Simulation summary

Q: What does r²SCAN give for CdPbPAs in I212121?
A: The volume is 28.5 Å³ per atom.

Task: estimate the MACE-MPA-0 (machine-learned potential) result for Hf2InN (hafnium indium nitride) in P63/mmc.
Answer: elastic constant C44 85.53 GPa, Poisson's ratio (Hill average) 0.281, longitudinal speed of sound in a polycrystal 4.646 km/s, transverse speed of sound in a polycrystal 2.563 km/s and elastic Debye temperature 332.0 K

Q: What does PET-OMat-S (machine-learned potential) give for Mn3CrRu4 intermetallic in Im-3m?
A: The volume is 13.3 Å³ per atom.

Q: What does SevenNet-0 (machine-learned potential) give for Hf3Ge3N8 in R-3m?
A: The shear modulus (Hill average) is 80.81 GPa, the Young's modulus (Hill average) is 216.6 GPa, the highest zone-centre vibration of the computed cell is 829.7 cm⁻¹, the energy of mixing from Ge3N4 and Hf3N4 in the Fd-3m structure is 110.7 meV/atom, the Poisson's ratio (Hill average) is 0.340 and the longitudinal speed of sound in a polycrystal is 6.207 km/s.

Task: estimate the PBEsol result for Sr2ScTaO6 (strontium scandium tantalum oxide) in P4/mmm.
Answer: formation energy -3.24 eV per atom

Q: What does r²SCAN give for Zr4GaZnC2 (zirconium gallium zinc carbide) in P-6m2?
A: The computed band gap is 0.00 eV.

Task: estimate the r²SCAN result for MnIr3 in P4/mmm (remark: not the ground state).
Answer: density of states within about 0.4 eV of the Fermi level 0.932 states/eV per atom and largest spin moment on one atom 3.465 μB

Task: estimate the optPBE-vdW result for InSn in P4/mmm (+1% uniaxial strain along [100]) (remark: doubtful: the k-mesh, or the interpolation on it, may be too coarse; without LO-TO splitting).
Answer: highest zone-center phonon frequency 82 cm⁻¹

Task: estimate the PET-OMAD-S (machine-learned potential) result for Pt4S3O in I-42m.
Answer: shear modulus (Hill average) 33.23 GPa, Young's modulus (Hill average) 92.41 GPa, highest zone-centre vibration of the computed cell 504.6 cm⁻¹, energy of mixing from PtS and PtO in the P42/mmc structure 18.96 meV/atom and Poisson's ratio (Hill average) 0.391

Q: What does vdW-DF-cx give for RbK3Na2As2 (rubidium potassium sodium arsenide) in P3m1 (-3% uniaxial deformation along [11-20], cell otherwise fixed)?
A: The computed band gap is 0.31 eV.

Q: What does LDA give for In5NP2As2 in R3m?
A: The computed band gap is 0.00 eV.

Q: What does r²SCAN give for Li5PS in P4/mmm?
A: The formation energy is -1.06 eV per atom.

Task: estimate the PBEsol result for Al4SnAs2Se in I-42m.
Answer: formation energy -0.30 eV per atom

Q: What does r2SCAN+rVV10 give for Ba2TiMnO6 (barium titanium manganese oxide) in Fm-3m (remark: not the ground state)?
A: The largest spin moment on one atom is 2.601 μB.

Task: estimate the r2SCAN+rVV10 result for Ba2SnF6 (barium tin fluoride) in Immm.
Answer: volume 18.4 Å³ per atom

Q: What does PET-MAD-S 1.6 (machine-learned potential) give for Cu2ScAlO4 in R-3m (1 + 1 superlattice)?
A: The bulk modulus is 163 GPa.

Q: What does HSE06 give for VInPF6 in P3?
A: The net magnetic moment is 0.33 μB per atom.

Q: What does r2SCAN+SOC give for MgTaRu2 intermetallic in P4/mmm?
A: The density of states within about 0.2 eV of the Fermi level is 0.528 states/eV per atom.

Experiment gives BP (F-43m) a smallest direct gap of 4.25 eV (film, photo- and electroreflectance).
Task: estimate the HSE06 result for zinc-blende boron monophosphide ([001], [110] shear strain component = +1.5%).
Answer: computed smallest direct gap 4.144 eV

Task: estimate the TPSSh result for CuAuZnGeSe4 in I-4.
Answer: computed band gap 0.44 eV

Q: What does PBEsol give for KSrP (potassium strontium phosphide) in F-43m?
A: The computed smallest direct gap is 1.472 eV.

Measurements on unstrained BN (hexagonal, P63/mmc) find a band gap of 6.0 eV (direct).
Task: estimate the GFN1-xTB (tight binding) result for hexagonal boron nitride (-1.2% (0001) biaxial strain).
Answer: computed band gap 4.12 eV

Task: estimate the DD-r2SCANH result for LiScAlBiO6 in R3 (uniaxial strain ε = -1.5% along [1-100]).
Answer: computed band gap 3.55 eV

Q: What does PBEsol give for wurtzite-derived Zn2PN3 (-2% (010) biaxial strain)?
A: The static dielectric constant is 10.5.